| crystal | space group | measured | method | remark | result |
|---|---|---|---|---|---|
| B6Ca10Ge16O51 | Pba2 | - | vdW-DF3-opt2 | - | atomic volume 11.4 A^3/atom |
| EuIn2As2 | P63/mmc | - | BLYP | - | speed of sound for longitudinal waves 3.44 km/s; transverse elastic wave velocity 2.04 km/s; ΘD 215 K |
| Mn3O4 | I41/amd | bulk modulus 137 GPa (hausmannite, powder, isothermal, pressure derivative assumed 4, static compression) | rev-vdW-DF2, under hydrostatic pressure | - | B0 125 GPa |
| hcp Ho | P63/mmc | saturation moment per atom 10.34 μB (magnetization) | revPBE+D3 | 4f moments left out | magnetization M 0.00 μ_B/atom |
| Yb2CdS4 (ytterbium cadmium sulfide) | Fd-3m | a = 11.04 Å (spinel) | LDA | - | a 10.878 angstrom |
| cubic vacancy-ordered double perovskite rubidium hexaiodotellurate | - | - | BLYP | - | a 12.416 angstrom |
| Ag2NbP2S8 | Pnma | - | r²SCAN | - | formation energy -0.49 eV per atom |
| Cu | Fm-3m | a = 3.615 Å (fcc) | AM05 | - | a 3.564 angstrom |
| LaNi12B6 (lanthanum nickel boride) | Cmc21 | volume 10.37 Å³/atom (diffraction) | r²SCANh | - | atomic volume 10.1 A^3/atom |
| Heusler Co2MnSi | Fm-3m | formation enthalpy -169 kJ/mol, or -0.439 eV per atom (at 298 K, by direct synthesis calorimetry) | PBE+D3 | - | formation energy -0.50 eV per atom |
| AlCNb2 MAX phase | - | longitudinal speed of sound 7.12 km/s (by ultrasonic pulse echo, on a polycrystal), transverse speed of sound 4.306 km/s (polycrystal, ultrasonic speeds of sound), Debye temperature 577 K (211 MAX phase, from elastic constants) | OFR2 | - | speed of sound for longitudinal waves 7.28 km/s; transverse elastic wave velocity 4.27 km/s; ΘD 577 K |
| F2S3SnSr2 | Pnma | - | B3LYP | - | calculated smallest valence-to-conduction band separation at the same k-point 3.45 eV |